{"formula": "SiBr4", "sg": "P21/c", "case": "-0.75% uniaxial strain along [001]", "xc": "HSE06", "computed direct gap Eg,dir [eV]": 5.392}
{"formula": "tetragonal Cs₂PdBr₄", "sg": "P4/mmm", "xc": "HSE06@PBE", "computed direct gap Eg,dir [eV]": 2.869}
{"formula": "rutile-type ZrO2", "sg": "P42/mnm", "experimental value": "ZrO2 (monoclinic, P21/c): smallest direct gap 5.3 eV (electron energy loss spectroscopy)", "xc": "GW (G₀W₀@LDA)", "computed direct gap Eg,dir [eV]": 5.258}
{"formula": "orthorhombic Na₂FeO₃", "sg": "Cmc2₁", "case": "+1% (001) biaxial strain", "xc": "revTPSS", "computed direct gap Eg,dir [eV]": 0.510}
{"formula": "CO2", "sg": "P63/mmc", "xc": "HSE06", "computed direct gap Eg,dir [eV]": 5.879}
{"formula": "Sb2S3", "sg": "R-3m", "experimental value": "Sb2S3 (Pnma): smallest direct gap 1.72 eV (single crystal, optical absorption)", "xc": "PBE+D3(BJ)", "computed direct gap Eg,dir [eV]": 0.206}
{"formula": "orthorhombic ordered Si₀.₅Ge₀.₅", "sg": "Pmna", "xc": "B3PW91", "computed direct gap Eg,dir [eV]": 1.631}
{"formula": "fluorite CaF₂", "case": "+4.5% [001]/[110] shear strain", "experimental value": "unstrained CaF2 (fluorite, Fm-3m): smallest direct gap 11.7 eV (single crystal, Γ15-Γ1 interband transition, above exciton peak, reflection spectra)", "xc": "GW (G₀W₀@PBE)", "computed direct gap Eg,dir [eV]": 10.89}
{"formula": "Cu2GaScO4", "sg": "P-3m1", "xc": "PBEsol0", "computed direct gap Eg,dir [eV]": 4.338}
{"formula": "orthorhombic ordered InSe₀.₁₂₅S₀.₁₂₅Te₀.₇₅", "sg": "Cmm2", "xc": "r2SCAN", "computed direct gap Eg,dir [eV]": 0.262}
{"formula": "tetragonal HfGeO₄", "sg": "P4̄m2", "xc": "HSEsol", "computed direct gap Eg,dir [eV]": 2.357}
{"formula": "tetragonal NbNO₅", "sg": "P4/nmm", "xc": "HSE06@PBE", "computed direct gap Eg,dir [eV]": 4.546}
{"formula": "trigonal Al₅InN₆", "sg": "P31m", "case": "(0001) biaxial strain, ε∥ = +3%, ε⊥ = 0", "xc": "PBE", "computed direct gap Eg,dir [eV]": 2.436}
{"formula": "tetragonal LiZnPS₄", "sg": "I4̄", "case": "(001) biaxial strain, ε∥ = -4.5%, ε⊥ = 0", "xc": "PBE0@PBE", "computed direct gap Eg,dir [eV]": 4.768}
{"formula": "cubic ordered Ba₀.₅Sr₀.₅TiO₃", "sg": "Fm3̄m", "experimental value": "Ba0.5Sr0.5TiO3 (alloy, Pm-3m): smallest direct gap 3.96 eV (film, optical transmittance)", "xc": "HSE06", "computed direct gap Eg,dir [eV]": 3.248}
{"formula": "cubic La₂FeZrS₆", "sg": "Fm3̄m", "case": "at the lattice parameters of La₂FeTiS₆", "xc": "HSEsol", "computed direct gap Eg,dir [eV]": 1.230}
{"formula": "rhombohedral AgLiCl₂", "sg": "R3̄m", "xc": "GW (G₀W₀@PBE)", "computed direct gap Eg,dir [eV]": 4.885}
{"formula": "orthorhombic ordered Hf₀.₇₅Zr₀.₂₅O₂", "sg": "Amm2", "xc": "PBE", "computed direct gap Eg,dir [eV]": 4.543}
{"formula": "rhombohedral ordered Cd₀.₅Hg₀.₅Se", "sg": "R3m", "xc": "r2SCAN", "remark": "doubtful: the gap is so narrow that the bands may be crossed or inverted", "computed direct gap Eg,dir [eV]": 0.052}
{"formula": "cubic SrMgFeH₆", "sg": "F4̄3m", "xc": "PBE", "computed direct gap Eg,dir [eV]": 1.542}
{"formula": "monoclinic ordered Ge₀.₅Si₂.₅N₄", "sg": "Pm", "xc": "SCAN", "computed direct gap Eg,dir [eV]": 4.597}
{"formula": "trigonal YLuAl₂O₆", "sg": "P3̄m1", "xc": "r²SCANh", "computed direct gap Eg,dir [eV]": 5.362}
{"formula": "rhombohedral ZnTlGaO₄", "sg": "R3m", "case": "+2% uniaxial deformation along [112̄0], cell otherwise fixed", "xc": "HSE03", "computed direct gap Eg,dir [eV]": 1.460}
{"formula": "Ga3As2P", "sg": "I-4m2", "xc": "PBEsol+D3", "computed direct gap Eg,dir [eV]": 0.896}
{"formula": "rhombohedral Zn₃InGaO₆", "sg": "R3m", "case": "under uniaxial strain of -3% in the [0001] direction", "xc": "PBE+D3(BJ)", "computed direct gap Eg,dir [eV]": 1.026}
{"formula": "WMoSe4", "sg": "P-6m2", "experimental value": "WMoSe4 (alloy, P63/mmc): smallest direct gap 1.56 eV (optical absorption at room temperature)", "xc": "HSE06@PBE", "computed direct gap Eg,dir [eV]": 1.966}
{"formula": "tetragonal ordered CaZr₀.₅Ti₀.₅O₃", "sg": "I4/m", "case": "at the lattice parameters of Sr₂ZrTiO₆", "xc": "PBE", "computed direct gap Eg,dir [eV]": 2.683}
{"formula": "tetragonal InHF₂", "sg": "P4/mmm", "case": "-1.5% (001) biaxial strain", "xc": "HSE06@PBE", "computed direct gap Eg,dir [eV]": 3.868}
{"formula": "rock salt PbTe", "case": "-1% (001) biaxial strain", "experimental value": "unstrained PbTe (rocksalt, Fm-3m): smallest direct gap 0.32 eV (300 K)", "xc": "PBE0", "computed direct gap Eg,dir [eV]": 1.665}
{"formula": "villiaumite (NaF)", "case": "+4.5% [001]/[110] shear strain", "experimental value": "unstrained NaF (Fm-3m): band gap 12.0 eV (298 K, approximate value)", "xc": "PBE", "computed direct gap Eg,dir [eV]": 5.996}
{"formula": "monoclinic GeHf₅N₈", "sg": "Pm", "xc": "SCAN", "computed direct gap Eg,dir [eV]": 1.724}
{"formula": "tetragonal YAlN₂", "sg": "I4₁/amd", "xc": "HSE06@PBE", "computed direct gap Eg,dir [eV]": 2.304}